KLiMoO4·H2O (Pbca): calculated and measured properties

Volume
- calculated, r2SCAN: 13.04 Å³/atom
- expt.: 13.18 Å³/atom (293 K, diffraction)